Calculated properties

crystal	symmetry	theory	volume [Å³/atom]	lab value
Sn2SeS	Pmc21	HSE06	26.7	-
caesium metaarsenite	Ama2, #40	r²SCAN+rVV10	24.1	-
In₆ScTh	Fm3̄m, #225	r²SCAN+rVV10	24.5	-
NbRu₂Ti	P4/mmm, #123	r2SCAN	15.1	-
Cs2HfSeS2	Cmcm	r²SCAN+rVV10	33.6	-
Ra3BaAs2	P-3m1	r2SCAN	57.6	-
LaPdSb2	P4/nmm	PBEsol	24.8	-
YTe7	Pm-3m	r2SCAN	32.8	-
Hg₃I	I4/mmm, #139	r²SCAN+rVV10	30.7	-
CuGa₄Ge₂La	P4/mmm, #123	PBEsol	18.7	-
tetratitanium heptaoxide	C2/m, #12	r²SCAN+rVV10	10.6	Ti4O7 (P-1): volume 10.56 Å³/atom (diffraction)
lithium fluoroborate	Pnma, #62	r2SCAN	10.4	LiBF4 (P3121): volume 12.67 Å³/atom (200 K, diffraction)
NaNbO₄Zn	P3, #143	r2SCAN	11.7	-
SnGeCl2F2	P21	r²SCAN+rVV10	21.5	-
Cu₄HfS₄	P4̄3m, #215	r2SCAN	18.2	-
TaMo2SbS6	C2/m	optB86b-vdW	19.8	-
BaSn₆Sr	P6̄m2, #187	r2SCAN	31.0	-
BCo₂LaSi	I4mm, #107	r2SCAN	14.9	-
wurtzite-kesterite copper zinc tin sulfide	-	r2SCAN	19.8	Cu2ZnSnS4 (I-4): volume 20.02 Å³/atom (293 K, diffraction)
BiKNb₂O₇	P1, #1	HSE06	15.1	-
zirconium(II) hydride	R3̄m, #166	r2SCAN	9.2	ZrH2 (I4/mmm): volume 9.25 Å³/atom (diffraction)
Sb₂SnTe	R3m, #160	r²SCAN+rVV10	31.7	-
InNaS₂	R3̄m, #166	HSE06	21.0	volume 20.76 Å³/atom (diffraction)
LiTl₂	I4/mmm, #139	r2SCAN	24.2	-
Cd2Cl3	C2/m	r²SCAN+rVV10	26.1	-
NaPZn	P2₁3, #198	r²SCAN+rVV10	20.5	-
Cl₄CsI	C2/c, #15	r²SCAN+rVV10	32.7	-
Ru2Al2Si	P-3m1	r2SCAN	14.8	-
BrF₈N	Cm, #8	r²SCAN+D4	14.7	-
NiSe₂Zr	P2₁/m, #11	r2SCAN	19.7	-
LiBaIrH6	F-43m	r2SCAN	12.7	-
Bi₂CsF₇	Cmmm, #65	PBEsol	19.5	-